DFT results

- SnPbI<sub>6</sub> (#146): r2SCAN+D3(BJ) formation energy -0.77 eV/atom
- Co2NiSn2S2 (C2/m): DFT (PBEsol) formation energy -0.44 eV/atom
- CuAg<sub>2</sub>Co (#99): DFT (LDA) (remark: doubtful: it includes the strain energy of another functional's geometry) formation energy 0.25 eV/atom
- Al<sub>2</sub>GaInO<sub>6</sub> (#146): DFT (r2SCAN) (remark: doubtful: it includes the strain energy of another functional's geometry) formation energy -2.55 eV/atom
- MnCrTe<sub>2</sub> (#160): MACE-MPA-0 (machine-learned potential) formation energy -0.04 eV/atom
- GeP (C2/m), sheet, 1 layer: PBE+D3(BJ) formation energy 0.08 eV/atom
- Rb2FBr (P4/mbm): DFT (PBE) formation energy -2.15 eV/atom
- ordered Bi<sub>2</sub>S<sub>1.5</sub>Se<sub>1.5</sub> (#6), 2D sheet, 1 monolayer: DFT (LDA) (remark: doubtful: it includes the strain energy of another functional's geometry) formation energy -0.35 eV/atom
- Mg<sub>2</sub>GeO<sub>4</sub> (#122): DFT (r2SCAN) formation energy -2.50 eV/atom
- Li<sub>4</sub>H<sub>8</sub>O<sub>4</sub>Br<sub>3</sub>Cl (#6): SevenNet-0 (machine-learned potential) formation energy -1.35 eV/atom
- CuAg (#129): DFT (r2SCAN) formation energy 0.07 eV/atom
- GaIn<sub>3</sub>TeSe<sub>3</sub> (#156): MACE-MPA-0+D3(BJ) (machine-learned potential) formation energy -0.46 eV/atom
- LiNa<sub>2</sub>N<sub>3</sub>O<sub>6</sub> (#44): MACE-MPA-0 (machine-learned potential) formation energy -1.03 eV/atom
- ordered In<sub>0.8</sub>Ga<sub>0.2</sub>Sb (#44): PET-OMat-S (machine-learned potential) formation energy -0.11 eV/atom
- CdZnMg<sub>8</sub>O<sub>10</sub> (#12): SevenNet-0+D3(BJ) (machine-learned potential) formation energy -2.52 eV/atom
- B2 AgSc: DFT (PBEsol) formation energy -0.31 eV/atom [measured: formation enthalpy -52.5 kJ/mol, or -0.272 eV/atom]
- B1 PbSe: DFT (r2SCAN) formation energy -0.67 eV/atom [measured: formation enthalpy -24.6 kcal/mol (298 K)]
- BN (#187), 2D sheet, 1 monolayer: r2SCAN+rVV10 formation energy -1.35 eV/atom
- Al<sub>2</sub>InScO<sub>6</sub> (#146): DFT (PBE) formation energy -2.66 eV/atom
- Sn2S3Se (R-3m): PET-OMAD-S (machine-learned potential) formation energy -0.41 eV/atom
- ordered Ti<sub>0.5</sub>Zr<sub>0.5</sub>C (#123): PET-OMAD-S (machine-learned potential) formation energy -0.83 eV/atom
- PtTaS<sub>3</sub>Se (#6): PBE+D3(BJ) formation energy -0.68 eV/atom
- Co<sub>9</sub>NbTi<sub>2</sub> (#65): DFT (PBEsol) formation energy -0.27 eV/atom
- rutile (TiO<sub>2</sub>): MACE-MPA-0+D3(BJ) (machine-learned potential) formation energy -3.22 eV/atom [measured: formation enthalpy -225 kcal/mol (rutile, 298 K)]
- Ca<sub>4</sub>Se<sub>3</sub>SO<sub>12</sub> (#6): DFT (r2SCAN) (remark: doubtful: it includes the strain energy of another functional's geometry) formation energy -2.11 eV/atom
- Li2MnFeV2O8 (C2/m): DFT (PBEsol) formation energy -2.06 eV/atom
- WMoSe3Te (C2/m), sheet, 1 layer: SevenNet-l3i5+D3(BJ) (machine-learned potential) formation energy -0.40 eV/atom
- InGa5AsP2Sb3 (Cm): DFT (LDA) (remark: doubtful: it includes the strain energy of another functional's geometry) formation energy -0.18 eV/atom
- TiZrHf<sub>2</sub>O<sub>8</sub> (#47): DFT (PBE) (remark: doubtful: it includes the strain energy of another functional's geometry) formation energy -3.28 eV/atom
- FeCrV<sub>2</sub> (#123): DFT (PBEsol) formation energy -0.19 eV/atom
- GeSb<sub>2</sub>Se<sub>2</sub>Te<sub>2</sub> (#160): rev-vdW-DF2 formation energy -0.19 eV/atom
- AlB3N4 (P-43m): revPBE formation energy -0.82 eV/atom